First-principles data

Li3Au in Fm-3m by r2SCAN -> theoretical band gap 0.00 eV
NaNGeO in R3m by MACE-MPA-0 (machine-learned potential) -> lowest q = 0 optical phonon frequency ν_opt (minus sign if imaginary) 65.02 cm-1
L12 ScPt3 in Pm-3m by PBEsol -> a-axis length 3.952 Å, calculated density 16.95 g/cm3, mean distance to the closest neighbouring atom 2.794 Å; vs experimental value: a = 3.954 Å (Cu3Au type)
ScLiGe in P63mc by SevenNet-l3i5 (machine-learned potential) (remark: doubtful) -> elastic constant C44 44.87 GPa, Poisson's ratio from the Hill-averaged bulk and shear moduli 0.241, aggregate compressional wave velocity V_P 5.403 km s⁻¹, shear sound speed (polycrystalline) 3.154 km s⁻¹, Θ_D (elastic) 405.2 K
Ir3Pt in P-6m2 by PBEsol -> calculated density 22.30 g/cm3, mean distance to the closest neighbouring atom 2.696 Å, a-axis length 2.729 Å, c-axis lattice parameter 8.914 Å, average Ir-site bond length (12 nearest neighbors) 2.722 Å
SrPd2P2 in I4/mmm by PBEsol -> K_0 119 GPa
Al, under biaxial strain of +1.6% in the (111) plane, other dimensions fixed by PBEsol -> bulk resistivity at room temperature 2.6 uOhm cm; vs experimental value: unstrained Al (Fm-3m): resistivity 2.8 μΩ cm (bulk)
InP, uniaxial strain ε = -2.4% along [110] by PBE -> orientationally averaged effective hole mass (harmonic average) 0.092 m_e, E(ε) − E(0) 4.196 meV/atom, axial stress under uniaxial loading (tensile positive) -2.106 GPa; vs experimental value: unstrained InP (sphalerite, F-43m): hole mass 0.4 m_e
C15 Pt2La by r2SCAN -> D(E) averaged from about 0.2 eV below to about 0.2 eV above E_F 0.359 states/eV per atom
cristobalite-type BAsO4 in I-4 by r2SCAN (remark: doubtful) -> orientationally averaged effective hole mass (harmonic average) 2.115 m_e
ordered Cd0.5Zn0.5Se in R3m by PBE -> atomic volume 26.5 Å^3/atom
B1 RbF by PBEsol -> calculated density 3.935 g/cm3, mean distance to the closest neighbouring atom 2.804 Å, a-axis length 5.608 Å, average F-site bond length (6 nearest neighbors) 2.804 Å; vs experimental value: density 3.843 g/cm³ (rock salt, 300 K, X-ray density), a = 5.66 Å (rock-salt)
MgGeN2 in I-42d by PET-OMAD-S+D3(BJ) (machine-learned potential) -> elastic constant C44 133.8 GPa, Poisson's ratio from the Hill-averaged bulk and shear moduli 0.292, aggregate compressional wave velocity V_P 7.595 km s⁻¹, shear sound speed (polycrystalline) 4.116 km s⁻¹, Θ_D (elastic) 605.1 K
WTaCSi in P3m1, on the lattice of WMoCSi by PBEsol (remark: doubtful) -> phonon-limited basal-plane resistivity at 300 K 82.50 uOhm cm, phonon resistivity ρ_ph parallel to c at T = 300 K 72.72 uOhm cm, λ_ep 0.988, electronic mean free path at T = 300 K 1.755 nm
hcp Mg in P63/mmc, under biaxial strain of +4.5% in the (10-10) plane by EAM (force field) -> lowest q = 0 optical phonon frequency ν_opt (minus sign if imaginary) 95.16 cm-1
BaCO3 in R3m, +4.5% uniaxial strain along [0001], other dimensions held by GW (G0W0 from PBE) -> theoretical direct band gap 6.876 eV
cubic antiperovskite MgCNi3, under biaxial strain of +2% in the (001) plane, other dimensions fixed by PBEsol (remark: without LO-TO splitting) -> maximum zone-center phonon frequency (no LO-TO splitting) 605 cm-1
Ag, under biaxial strain of -3% in the (001) plane by r2SCAN -> resistivity–mean free path product in the basal plane 8.438 10⁻¹⁶ Ω m², (ρλ)_c 8.266 10⁻¹⁶ Ω m², mean in-plane normal stress in the tension-positive convention -3.063 GPa
diamond (C) by GW (G0W0 from PBE) -> theoretical band gap 5.49 eV; vs experimental value: band gap 5.4 eV (diamond, 0 K)
ordered In0.5Al0.5P in P3m1, under biaxial strain of -4.5% in the (0001) plane, other dimensions fixed by SCAN -> m_e* 0.35 m_e
B2 RuGa, under biaxial strain of -1% in the (110) plane by PBEsol -> D(E) averaged from about 0.2 eV below to about 0.2 eV above E_F 0.872 states/eV per atom, average Fermi velocity 4.873 10⁵ m/s, ħω_p (directional average) 7.625 eV, mean ρ_0 × λ over crystal directions 5.634 10⁻¹⁶ Ω m², E(ε) − E(0) 3.429 meV/atom, mean in-plane normal stress in the tension-positive convention -4.285 GPa
zinc blende BAs by GFN1-xTB (tight binding) -> atomic volume 13.1 Å^3/atom; vs experimental value: volume 13.63 Å³/atom (diffraction)
cubic SrF2 in Fm-3m, external pressure of 10 GPa by PBEsol -> atomic volume 14.3 Å^3/atom; vs experimental value: SrF2 (Fm-3m) at ambient pressure: volume 15.54 Å³/atom (diffraction)
TiN by PBE -> atomic volume 9.6 Å^3/atom; vs experimental value: volume 9.51 Å³/atom (diffraction)